Computed values

TiCl4 (titanic chloride) in P2/c | PET-MAD-S 1.6+D3(BJ) (machine-learned potential) | mean atomic volume 24.8 Å3/atom [experimental value: TiCl4 (P21/c): volume = 29.62 Å³/atom (150 K, diffraction)]
B1 tantalum monocarbide, -2% biaxial strain in the (001) plane | PET-OMat-S (machine-learned potential) (remark: without LO-TO splitting) | highest phonon wavenumber at q = 0 (without LO–TO splitting) 585 1/cm
R8 silicon in R-3, at 7.5 GPa | SCC-DFTB (tight binding) | theoretical electronic band gap 0.90 eV [experimental value: Si (diamond cubic, Fd-3m) at ambient pressure: band gap = 1.12 eV (300 K, absorptance spectroscopy with Tauc analysis)]
Pb2CuTeO6 in I4/m, +2% biaxial strain in the (001) plane, other dimensions held | DFT (PBEsol) | net magnetization 0.10 μ_B/atom
Nb3WPt4Si4 in Pm | DFT (PBEsol) | density of states N(E) averaged over approximately E_F ± 0.4 eV 0.566 states/eV per atom
ZrSe2 in P42/nmc | HSE06@PBE | theoretical electronic band gap 1.42 eV [experimental value: ZrSe2 (phase not stated): band gap = 1.2 eV (single crystal, 298 K, indirect, E perpendicular to c, optical transmission)]
Co3GaN in Pm-3m, on the lattice of Cr3GaN | DFT (PBE) | net magnetization 0.55 μ_B/atom
Mg2ZnO3 in C2/m | MACE-MPA-0 (machine-learned potential) | mean atomic volume 9.8 Å3/atom
HfNbSn2Te8 in Cm | PBE+D3(BJ) | ⟨d⟩ from the Te site to its 3 NNs 2.919 Å
Sn2GeTe3 in P-3m1 | DFT (PBE) | mean atomic volume 30.7 Å3/atom
Pb6S5Se in C2/m, -3% biaxial strain in the (100) plane | PET-OMat-S (machine-learned potential) | mean atomic volume 26.6 Å3/atom
Ni2Pd in P-3m1 | DFT (PBE) | mean atomic volume 12.6 Å3/atom
wurtzite GaN in P63mc, -1.2% biaxial strain in the (11-20) plane | DFT (PBEsol) | mean atomic volume 11.2 Å3/atom [experimental value: unstrained GaN (P63mc): volume = 11.52 Å³/atom (diffraction)]
Mn3PdN in P-4m2, on the lattice of Mn3AgN | DFT (PBE) | density of states N(E) averaged over approximately E_F ± 0.4 eV 0.673 states/eV per atom | max. atomic spin moment m_s 3.215 Bohr magnetons
HgPSe3 in C2/m, +1% biaxial strain in the (001) plane | PBE+D3(BJ) | lattice constant a 6.672 Å | lattice parameter b 11.47 Å | cell length c 7.026 Å | mass density 6.123 g/cm3 | average nearest-neighbor distance 2.327 Å | distance from selenium to the closest atom in its first coordination shell 2.201 Å [experimental value: unstrained HgPSe3 (monoclinic, C2/c): density = 6.05 g/cm³ (directly measured, not X-ray)]
In2SeS, 2D sheet, -1.2% biaxial strain in its plane | r²SCAN+D4 (remark: doubtful) | CBM depth below vacuum 4.13 eV
willemite-II Si3N4 in I-43d, +0.5% biaxial strain in the (111) plane | DFT (PBE) | strain energy 0.842 meV/atom | average in-plane stress (tensile positive) 2.937 GPa
ZrTiVN3 in P3m1 | DFT (PBEsol) | E_form -1.61 eV/atom
Cs2LiGaI6 in P4/mmm | DFT (PBE) | mean atomic volume 42.7 Å3/atom
antiperovskite Sc3BIn in Pm-3m | DFT (PBEsol) | wavenumber of the lowest-lying optical phonon at the Brillouin zone centre (negative if imaginary) 116.2 1/cm
CaSrSn2O6 in Amm2 | MACE-MPA-0+D3(BJ) (machine-learned potential) | mean atomic volume 13.5 Å3/atom
HfTi2VSe8 in Pmmm | DFT (PBEsol) | density of states N(E) averaged over approximately E_F ± 0.4 eV 0.453 states/eV per atom | DOS spin polarization near E_F 48.52 % | max. atomic spin moment m_s 1.300 Bohr magnetons
InGaAs2 in P3m1 | DFT (PBE) | mass density 5.200 g/cm3 | average nearest-neighbor distance 2.543 Å | lattice constant a 4.211 Å | cell length c 6.955 Å | ⟨d⟩ from the As site to its 4 NNs 2.590 Å
BiSbSe2Te, sheet, +3% biaxial strain in its plane | HSE06@PBE | theoretical electronic band gap 1.15 eV